Simulation summary

crystal  symmetry  functional  remark  result  observed
Fe4O5  Cmcm  BLYP  -  m_spin(Fe) 3.41 Bohr magnetons; m_spin(O) 0.16 Bohr magnetons  -
magnetite (Fe3O4)  Fd-3m  r²SCAN+D3  D3 may have made this false  m_spin(Fe) 3.61 Bohr magnetons  ordered moment 3.82 μB (for Fe, A site, polarized neutron diffraction)
srebrodolskite (Ca2Fe2O5)  -  revTPSS  -  m_spin(Fe) 3.56 Bohr magnetons  ordered moment 4.5 μB (for Fe, 4.2 K)
Fe2B2O5  P-1  r²SCAN+rVV10  -  m_spin(Fe) 3.38 Bohr magnetons  -
cadmium ferrite (CdFe2O4)  -  r²SCAN+U  -  m_spin(Fe) 4.02 Bohr magnetons  -
Fe2SiO4  Pnma  r²SCAN+U  -  m_spin(Fe) 3.49 Bohr magnetons  ordered moment 4.4 μB (single crystal, for Fe, single-crystal neutron diffraction)
CuAl2-type FeGe2  -  BEEF-vdW  -  m_spin(Fe) 1.71 Bohr magnetons  ordered moment 1.2 μB (tetragonal Al2Cu type, for Fe)
ferrosilite (FeSiO3)  Pbca  DFT-PBE  -  m_spin(Fe) 3.26 Bohr magnetons  -
PbFeO(BO3)  Pnma  B3LYP  -  m_spin(Fe) 3.92 Bohr magnetons  -
schreibersite (Fe3P)  -  DFT-r2SCAN  -  m_spin(Fe) 2.67 Bohr magnetons  ordered moment 1.25 μB (Fe3P type, for Fe, Fe(III) site, neutron diffraction)
tetragonal FeTe  P4/nmm  r²SCANh  -  m_spin(Fe) 3.29 Bohr magnetons  ordered moment 2.3 μB (for Fe, approximate)
Fe3Al2Si4  Cmcm  r²SCANh  -  m_spin(Fe) 0.00 Bohr magnetons  -
FeTe2O5Br  P2_1/c  revPBE  it relaxed far from the starting structure  m_spin(Fe) 3.67 Bohr magnetons  ordered moment 4.02 μB (single crystal, for Fe, amplitude of incommensurate modulated moment, combined 1.8 K and 5 K data, neutron diffraction)
cubanite (CuFe2S3)  Pnma  r²SCAN+rVV10  -  m_spin(Fe) 3.21 Bohr magnetons  ordered moment 3.2 μB (for Fe, roughly)
FeSb2O4  P42/mbc  revPBE  -  m_spin(Fe) 3.37 Bohr magnetons  ordered moment 3.8 μB (for Fe, 4.2 K)
BaFe2Se3  Pnma  r²SCAN+D3  -  m_spin(Fe) 3.18 Bohr magnetons  ordered moment 2.8 μB (orthorhombic Pnma, powder, for Fe, neutron scattering)